DFT results

With r2SCAN+rVV10, we obtain for Cd2Ca3O5 (space group R-3m, no. 166) a density of 5.32 g/cm³, an energy above competing phases of 2 meV/atom and a cohesive energy of 4.86 eV/atom. Calculations on Ba4Sn3O10 (space group I4/mmm) with HSE06 hybrid DFT yield a volume of 15 Å³ per atom. With r2SCAN meta-GGA, we obtain for the (01-18) surface of HfTi2C2 (space group R-3m) a surface energy of 1.9 J/m². Calculations on the (10-10) face of SnCsP (space group P6_3mc, no. 186) with r2SCAN meta-GGA yield a surface energy of 0.4 J/m². Calculations on V2PrK2RbO8 (space group P-3m1, no. 164) with r2SCAN meta-GGA yield a volume of 18 Å³ per atom. With HSE06 hybrid DFT, we obtain for Ag2MgCdI6 (space group R3) a calculated least direct gap of 3.17 eV, a density of 4.85 g/cm³ and an energy above competing phases of 39 meV/atom. With r2SCAN meta-GGA, we obtain for W2TiC3 (space group P6_3/mmc, no. 194) a density of 12.26 g/cm³, a cohesive energy of 7.72 eV/atom and a states at Fermi level of 0.127 per eV per atom. Calculations on GaSrSbO (space group R3m, no. 160) with HSE06 hybrid DFT yield a calculated least direct gap of 1.79 eV and a calculated band gap with spin-orbit coupling of 1.47 eV. Calculations on wurtzite LiF (space group P6_3mc, no. 186) with HSE06 hybrid DFT yield a calculated least direct gap of 10.02 eV. In the lab, LiF (Fm-3m) shows a band gap of 14.2 eV. Calculations on MnFe2Ge (space group Cmcm, no. 63) with r2SCAN meta-GGA yield an energy of formation of -0.1 eV per atom. Calculations on Ta5Ge3 (space group P4mm, no. 99) with r2SCAN meta-GGA yield a density of 13.77 g/cm³, an energy above competing phases of 225 meV/atom, a cohesive energy of 6.62 eV/atom and a states at Fermi level of 0.39 per eV per atom. With r2SCAN meta-GGA, we obtain for RuLaGe (space group P2_1/c, no. 14) a shear modulus of 34 GPa and a Young's modulus of 89 GPa. With r2SCAN meta-GGA, we obtain for the (110) surface of PtCu3N (space group Pm-3m) a work function of 4.8 eV. Calculations on Sb2P4O15 (space group P-3, no. 147) with HSE06 hybrid DFT yield a calculated least direct gap of 3.79 eV and a calculated band gap with spin-orbit coupling of 3.55 eV. With r2SCAN+rVV10, we obtain for the (116) face of SnMg2P2Te (space group I-4m2, no. 119) a surface energy of 0.7 J/m². With r2SCAN, with faces that a learned potential relaxed and DFT didn't, we obtain for Bi2Ge4O11 (space group P4_2/m, no. 84) a formation energy of a 5 nm particle, from slabs that a learned potential relaxed and DFT didn't of -1.484 eV per atom. Calculations on a neutral Fe vacancy in Al2IrFe (space group I4/mmm, no. 139) with r2SCAN meta-GGA yield a change of the net moment by a vacancy of 1.86 μB. Calculations on the (110) face of HfInLiS4 (space group P4_122, no. 91) (slab: large) with the study of adsorption in HSE06+D4 (starting from r2SCAN+rVV10's structures) yield an adsorption energy of CO by HSE06+D4 of -0.69 eV. With HSE06 hybrid DFT, we obtain for ScGd7Si6O24 (space group R3, no. 146) a calculated band gap of 6.5 eV. Calculations on Hg2AgBa2CsTe2Se2F2 (space group Cm, no. 8) with r2SCAN+rVV10 yield an energy of formation of -1.7 eV per atom. Calculations on InBF4 (space group Pnma, no. 62) with r2SCAN+rVV10 yield an energy of formation of -2.7 eV per atom. With r2SCAN meta-GGA, we obtain for Ag2Si2O5 (space group I4/mcm, no. 140) an energy of formation of -2.0 eV per atom. Calculations on the (201) face of ZnAg2O2 (space group P4_12_12, no. 92) with r2SCAN meta-GGA yield a surface energy of 0.9 J/m². Calculations on La2BaTl2O7 (space group P4_2/mnm, no. 136) with HSE06 hybrid DFT yield a calculated least direct gap of 1.48 eV and a calculated band gap with spin-orbit coupling of 1.45 eV.